Task: estimate the DFT (r2SCAN) result for MgHgS2 (P3m1) (+1.5% uniaxial strain along [1-100]).
Answer: calculated band gap 0.9 eV

Q: What does DFT (PBEsol) give for CaS2 (Immm)?
A: The volume is 23 Å³/atom.

Q: What does PET-MAD-S 1.6 (machine-learned potential) give for InAl2BSb4 (Amm2)?
A: The elastic Debye temperature is 273.3 K.

Task: estimate the DFT (r2SCAN) result for RbLiCaSe2 (I-4m2).
Answer: hole mass (harmonic mean over directions) 1.628 m_e

Q: What does DFT (r2SCAN) give for PbGe3 (Cmcm)?
A: The density of states within about 0.2 eV of the Fermi level is 0.074 states/eV per atom.

Q: What does hybrid DFT (HSE06) give for AuSnAs (P3m1)?
A: The lowest optical phonon at the zone centre (negative if imaginary) is 88.53 cm⁻¹.

Task: estimate the hybrid DFT (HSE06) result for HfRhNiCu (Pmmm) (-1.6% biaxial strain in the (001) plane).
Answer: volume 14 Å³/atom

Task: estimate the hybrid DFT (HSE06) result for Fe3Ni2 (C2/m).
Answer: formation energy -0.1 eV/atom

Task: estimate the DFT (r2SCAN) result for RbYS2 (P63/mmc).
Answer: calculated band gap 2.8 eV
When RbYS2 (R-3m) is measured, the band gap is 4.04 eV (doped, band edge in photoluminescence excitation).

Q: What does DFT (PBEsol) give for Ag5Sn (C2) (-1% biaxial strain in the (100) plane)?
A: The lowest optical phonon at the zone centre (negative if imaginary) is 68.54 cm⁻¹.

Q: What does revM06 give for BeMg3S3Se (R3m)?
A: The calculated band gap is 5.2 eV.

Task: estimate the AM05 result for Mn2PtGe (P4/mmm).
Answer: volume 13 Å³/atom

Q: What does DFT (r2SCAN) give for InCrO2 (R-3m) (+1% biaxial strain in the (11-20) plane)?
A: The volume is 13 Å³/atom.

Q: What does DFT (r2SCAN) give for CaMgAu2Al (I-4m2)?
A: The resistivity times mean free path, ρλ (along c) is 15.61 10⁻¹⁶ Ω m².

Q: What does PET-OMat-S (machine-learned potential) give for Pd4CuGaP (P4/mmm) (remark: without LO-TO splitting)?
A: The highest zone-center phonon frequency is 317 cm-1.

Task: estimate the DFT (r2SCAN) result for Sc2GeO5 (Cmc21) (remark: without LO-TO splitting).
Answer: highest zone-center phonon frequency 899 cm-1

Q: What does DFT (PBEsol) give for Rb2PdSeS (C2/m)?
A: The formation energy is -0.9 eV/atom.

Q: What does DFT (PBEsol) give for Sc2ZnSiO6 (R3)?
A: The hole mass (harmonic mean over directions) is 1.333 m_e, the shear modulus (Hill average) is 69.92 GPa, the Young's modulus (Hill average) is 174.9 GPa, the elastic constant C11 is 334.9 GPa and the elastic constant C12 is 154.4 GPa.

Task: estimate the DFT (LDA) result for HgZn2S2Se (Cm).
Answer: volume 22 Å³/atom

Q: What does DFT (PBEsol) give for macedonite (PbTiO3) (+4.5% shear strain between [110] and [001]) (remark: doubtful: it relaxed to a cell whose proportions differ from the given one's by over 8%)?
A: The energy relative to the unstrained cell is 4.499 meV/atom and the shear stress is 2.579 GPa.

Q: What does hybrid DFT (HSE06) give for Zr2GaN (R-3m) (on the lattice of Ti2GaN)?
A: The density of states within about 0.2 eV of the Fermi level is 0.233 states/eV per atom and the mean Fermi velocity is 6.084 10⁵ m/s.

Q: What does SevenNet-0 (machine-learned potential) give for CaNiSi2 (R3m)?
A: The elastic constant C44 is 28.27 GPa, the Poisson's ratio (Hill average) is 0.336, the longitudinal speed of sound in a polycrystal is 5.457 km/s, the transverse speed of sound in a polycrystal is 2.712 km/s and the elastic Debye temperature is 346.9 K.

Task: estimate the DFT (LDA) result for Bi3InS6 (R3m) (+4.5% biaxial strain in the (0001) plane).
Answer: energy relative to the unstrained cell 28.95 meV/atom and mean in-plane stress, positive in tension 4.208 GPa

Task: estimate the vdW-DF2 result for ordered MgTe0.5S0.5 (P-4m2).
Answer: energy of mixing from MgTe and MgS in the F-43m structure 58.43 meV/atom

Task: estimate the DFT (PBEsol) result for CoPdPt2N (P4/mmm) (on the lattice of CoPdNi2N) (remark: without LO-TO splitting).
Answer: highest zone-center phonon frequency 724 cm-1

Task: estimate the rMS-RPBEl result for BaCdS2 (R-3m).
Answer: mean electron effective mass 0.44 m_e

Q: What does DFT (PBEsol) give for Sn2Si7C (R3m) (+1.5% biaxial strain in the (0001) plane, other dimensions held)?
A: The lowest optical phonon at the zone centre (negative if imaginary) is 48.84 cm⁻¹.

Q: What does DFT (r2SCAN) give for Mg2PbZnSe4 (I-42m)?
A: The hole mass (harmonic mean over directions) is 0.756 m_e.

Task: estimate the DFT (r2SCAN) result for CoPdGe4 (R-3m) (-2% biaxial strain in the (0001) plane) (remark: doubtful).
Answer: energy relative to the unstrained cell 0.706 meV/atom

Q: What does DFT (PBEsol) give for HfPd2Mg (P63/mmc)?
A: The phonon-limited resistivity at 300 K is 20 μΩ cm.

Q: What does hybrid DFT (HSE06) give for ScBa2TaO6 (Amm2) (on the lattice of ScPb2TaO6)?
A: The calculated smallest direct gap is 3.043 eV.
Measurements on unstrained ScBa2TaO6 (Fm-3m) find a band gap of 4.66 eV (powder, diffuse reflectance).

Task: estimate the DD-r2SCANH result for Sr5SSe4 (I4/mmm) (at 1 GPa).
Answer: calculated band gap 3.8 eV